## cubic perovskite BaMoO3 [Pm-3m], +1% uniaxial strain along [001], other dimensions held
HSE12s results
lowest optical phonon at the zone centre (negative if imaginary): 145.6 cm⁻¹

## Sr6ZrO8 [Fm-3m], +3% uniaxial strain along [111]
DFT-PBEsol results
volume: 17 Å³/atom

## YCo2SiAs [I4mm, tetragonal]
r²SCAN+rVV10 results
volume: 15 Å³/atom

## Ba2CoO3 [Immm]
CHGNet 0.3.0 (machine-learned potential) results
highest zone-centre vibration of the computed cell: 336.3 cm⁻¹

## LaCoAl4Ge2 [R-3m, rhombohedral]
SevenNet-l3i5 (machine-learned potential) results
lowest optical phonon at the zone centre (negative if imaginary): 65.54 cm⁻¹

## HgP2 [P-3m1, trigonal]
hybrid DFT (HSE06) results
theoretical smallest direct gap: 0.568 eV

## CuAg7P4 [P-43m, cubic]
hybrid DFT (HSE06) results
volume: 18 Å³/atom

## V2GaC [R-3m, rhombohedral]
DFT-PBEsol results
density of states within about 0.2 eV of the Fermi level: 0.599 states/eV per atom
mean Fermi velocity: 3.235 10⁵ m/s
shear modulus (Hill average): 97.63 GPa
Young's modulus (Hill average): 248.6 GPa
elastic constant C11: 347.5 GPa
elastic constant C12: 92.37 GPa

## NbWSe2Te2 [P3m1, trigonal]
rVV10 results
theoretical band gap: 0.0 eV

## HgSe [Pnma, orthorhombic], -2.25% biaxial strain in the (100) plane, other dimensions held
DFT (LDA) results
energy relative to the unstrained cell: 8.155 meV/atom
mean in-plane stress, positive in tension: -2.415 GPa

## Rb2Cu2HfS4 [C222, orthorhombic]
DFT-PBEsol results
mean electron effective mass: 0.52 m_e

## K2PbSSe [P21/m]
DFT-PBEsol results
mean electronic relative permittivity: 4.990
long-wavelength refractive index (mean over directions): 2.234

## Cs2HgClBr3 [Immm, orthorhombic]
PET-OMAD-S (machine-learned potential) results
remark: without LO-TO splitting
highest zone-center phonon frequency: 182 cm-1

## Ti2V2CN [Imm2, orthorhombic]
hybrid DFT (HSE06) results
formation energy: -1.0 eV/atom

## Pb4SSe2Te [Cmmm, orthorhombic]
hybrid DFT (HSE06) results
theoretical band gap: 0.7 eV

## InRuAs [P-62m], on the lattice of MgRuAs
DFT-PBEsol results
density of states within about 0.2 eV of the Fermi level: 0.605 states/eV per atom

## In2Ga3AlSb6 [Pmm2, orthorhombic]
DFT-PBEsol results
lowest optical phonon at the zone centre (negative if imaginary): 35.46 cm⁻¹
mean lattice thermal conductivity at 300 K: 10.97 W/(m K)
mean lattice thermal conductivity at 300 K with a single isotope of each element: 11.05 W/(m K)

## cubic K2SiH6
PET-OMAD-S (machine-learned potential) results
shear modulus (Hill average): 11.35 GPa
Young's modulus (Hill average): 28.40 GPa
elastic constant C11: 32.86 GPa
elastic constant C12: 12.04 GPa
elastic constant C44: 12.03 GPa
Poisson's ratio (Hill average): 0.251

## Ba2TlTaO6 [Fm-3m, cubic], +0.8% uniaxial strain along [001]
PET-OMat-S (machine-learned potential) results
energy relative to the unstrained cell: 0.462 meV/atom
uniaxial stress, positive in tension: 1.161 GPa

## Cd2Si2PSb3 [C2]
hybrid DFT (HSE06) results
theoretical band gap: 1.1 eV

## K2AlGaS4 [C2, monoclinic]
DFT (LDA) results
remark: doubtful: it includes the strain energy of another functional's geometry
energy of mixing from KAlS2 and KGaS2 in the C2/c structure: 2.004 meV/atom

## ordered Ta0.5Nb0.5Au5 [C2/m, monoclinic]
OFR2 results
theoretical band gap: 0.0 eV

## SrCaNb2B8 [Immm]
DFT (r2SCAN) results
lowest optical phonon at the zone centre (negative if imaginary): 155.2 cm⁻¹

## FeSi-type RuSi, +1% uniaxial strain along [110], other dimensions held
TPSSh results
theoretical band gap: 0.7 eV
experiment: unstrained RuSi (P213): band gap = 0.31 eV (activated resistivity)